* MgHg2CdSe4 (magnesium mercury cadmium selenide) (I-42m): r²SCAN+rVV10 formation energy -0.65 eV/atom
* Sn8Ge7IrF48 (Fmmm): r²SCAN0 (remark: the magnetic order is undecided) magnetic moment 0.02 μB/atom
* YTi2Ir2 intermetallic (I4/mmm), (101) surface plane: DFT (r2SCAN) work function 3.13 eV
* PuGe3 (plutonium germanide) (Pm-3m): DFT (r2SCAN) volume 19.3 Å³/atom
* YSc3O6 (yttrium scandium oxide) (P21/m), point defect Na_i: the study of a defect (r²SCAN, against HSE06's band edges) defect's formation energy in mid-gap, under the growth that favours it 0.66 eV, interstitial's formation energy in mid-gap, from its element 0.66 eV
* Pr3Ni6Ga2 intermetallic (Im-3m), (110) surface plane: DFT (r2SCAN) adsorption energy of O by r2SCAN -2.79 eV, adsorption energy of C by r2SCAN 1.12 eV, adsorption energy of C less that of O by r2SCAN 3.92 eV
* Ru16AuSi15 (ruthenium gold silicide) (Fm-3m), (110) surface plane: DFT (r2SCAN) surface energy 1.70 J/m2
* Zr3O2 (zirconium oxide) (R-3c): DFT (r2SCAN) density 7.06 g/cm³, energy above competing phases 64 meV/atom, cohesive energy 6.84 eV/atom, states at Fermi level 0.16 per eV per atom
* NbW intermetallic (Cmmm), (111) surface plane: DFT (r2SCAN) surface energy 2.85 J/m2
* B27 titanium monosilicide: r²SCAN+rVV10 density 4.30 g/cm³, energy above competing phases -44 meV/atom, cohesive energy 5.68 eV/atom, states at Fermi level 0.24 per eV per atom [lab value: density 4.24 g/cm³ (orthorhombic)]
* (102)-oriented chalcopyrite lithium gallium telluride surface (I-42d): r²SCAN+rVV10 surface energy 0.46 J/m2
* cesium hexafluorouranate(V) (R-3): r²SCAN+rVV10 formation energy -3.74 eV/atom [lab value: formation enthalpy -2739 kJ/mol (298.15 K, solution calorimetry)]
* kyawthuite (bismuth antimonate): DFT (r2SCAN) density 7.69 g/cm³, cohesive energy 3.78 eV/atom
* (211)-oriented chalcopyrite BeSnAs2 surface: DFT (r2SCAN) surface energy 0.88 J/m2
* disilicon dinitride oxide (Cmc21), neutral point defect V_O: DFT (r2SCAN) change of the net moment by a vacancy 0.00 μB
* Hf3FeCo8 intermetallic (R-3m): DFT (r2SCAN) largest atomic moment 2.55 μB, magnetisation 0.88 T, size of the spin polarisation at Fermi level 52 %, lead of parallel spins over the best other order 43 meV per magnetic atom
* Ca15Bi32SnO64 (Cm), no spin: r²SCAN+rVV10 density 7.38 g/cm³, cohesive energy 4.54 eV/atom
* K2Cd(SeO4)2·2H2O (P-1): DFT (r2SCAN) magnetic moment 0.00 μB/atom
* BeHgGe2P4 (I-4): DFT (r2SCAN) shear modulus 53 GPa, Young's modulus 131 GPa
* Mg4Se3S (R3m): r²SCAN+rVV10 bulk modulus 53 GPa
* CeRhSi3 (cerium rhodium silicide) (I4mm): DFT (r2SCAN) bulk modulus 121 GPa
* MgHg2Se3 (Imm2): DFT (r2SCAN) formation energy -0.65 eV/atom
* (212)-oriented S2O5F2 surface (P-421c): r²SCAN+rVV10 surface energy 0.12 J/m2
* CuIn3Sb2Te2 (P-4m2): DFT (r2SCAN) (remark: no self-trapped carrier was found) hole self-trapping energy 0.00 eV